r²SCAN gives Nd<sub>2</sub>O<sub>2</sub>(CO<sub>3</sub>) (Cmcm, #63) (remark: 4f levels left out) a calculated VBM–CBM gap of 4.42 eV.

HSE gives AgScS<sub>2</sub> (Cm, #8) a calculated VBM–CBM gap of 2.00 eV.

r²SCAN predicts that AcB<sub>2</sub>P<sub>2</sub>O<sub>2</sub>N<sub>5</sub> (Pmn2<sub>1</sub>, #31) has a calculated VBM–CBM gap of 4.96 eV.

When Rh2O3 (R-3c) is measured, the optical gap is 1.22 eV (corundum, 298 K, indirect, reflectance). evGW0 gives corundum-type Rh<sub>2</sub>O<sub>3</sub> a calculated VBM–CBM gap of 1.76 eV.

HSE predicts that Ag<sub>2</sub>WTe<sub>4</sub> (I-42m, #121) has a calculated VBM–CBM gap of 0.98 eV.

r²SCAN predicts that LuPd (Pnma, #62) has a calculated VBM–CBM gap of 0.00 eV.

Experimentally, NaBiO3 (R-3) has a band gap of 2.6 eV. HSE predicts that ilmenite NaBiO3 (R-3) has a calculated VBM–CBM gap of 2.65 eV.

r2SCAN+D4 gives CdSb<sub>2</sub>O<sub>4</sub> (Pbcn, #60) a calculated VBM–CBM gap of 2.79 eV.

Experimentally, Ni2NbAl (Fm-3m) has a band gap of 0 eV (Heusler, a metal, no gap). r²SCAN predicts that L21 Ni<sub>2</sub>NbAl has a calculated VBM–CBM gap of 0.00 eV.

r²SCAN gives ThHf2Sb (Cmcm) a calculated VBM–CBM gap of 0.00 eV.

HSE gives Ba2CuO2I (Pmmn) a calculated VBM–CBM gap of 3.49 eV.

Experimentally, Na3PS4 (P-421c) has a band gap of 4.05 eV (powder, UV-vis diffuse reflectance). HSE gives tetragonal Na<sub>3</sub>PS<sub>4</sub> a calculated VBM–CBM gap of 3.38 eV.

r²SCAN gives LiAlF<sub>4</sub> (P2<sub>1</sub>/c, #14) a calculated VBM–CBM gap of 8.80 eV.

In the lab, MgCl2 (R-3m) shows a band gap of 9.2 eV. DD-RSH-CAM predicts that alpha-MgCl<sub>2</sub> (R-3m, #166) has a calculated VBM–CBM gap of 9.05 eV.

HSE predicts that PbBiTcO7 (P-3) has a calculated VBM–CBM gap of 3.08 eV.

r2SCAN+U gives crednerite CuMnO<sub>2</sub> a calculated VBM–CBM gap of 0.75 eV.